At the PBEsol+DMFT level, the (110) surface of FeMn2Ni2Pt in P4mm (3.8 Å thick) shows a largest lasting moment of a d shell in the paramagnet of 4.098 μB and a largest instantaneous moment of a d shell of 4.167 μB.
At the HSE03 level, HfMgPd2 in P63/mmc shows a density of states within about 0.4 eV of the Fermi level of 0.516 states/eV per atom.
At the PET-OMAD-S (machine-learned potential) level, AlMgScY in F-43m (remark: without LO-TO splitting) shows a highest zone-center phonon of 257 cm⁻¹.
At the PBEsol level, the (11-20) surface of CaN2Sn in R-3m (13.2 Å thick) shows a theoretical smallest direct gap of 0.500 eV. Experimentally, bulk CaN2Sn (R-3m) has a band gap of 2.3 eV (UV-vis diffuse reflectance).
At the r2SCAN level, the (001) surface of Hf2NiGe2 in C2/m (8.5 Å film) shows a surface energy of 1.8 J/m².
At the r2SCAN+rVV10 level, a Co-on-Rh substitution in RhV2W in P4/mmm (1 of 8 replaced) shows a density of states within about 0.4 eV of the Fermi level of 0.938 states/eV per atom, a spin polarisation near the Fermi level of 19.21 %, a net spin moment of the cell of 5.586 μB and a largest spin moment on one atom of 1.659 μB.
According to HSE06, the (100) surface of Li2AgAsS4 in I-42m (13.9 Å film) has a surface energy of 0.4 J/m².
At the LDA level, the (10-10) surface of Ca2Pd in P-62m (13.6 Å thick) shows a work function of 1.7 eV.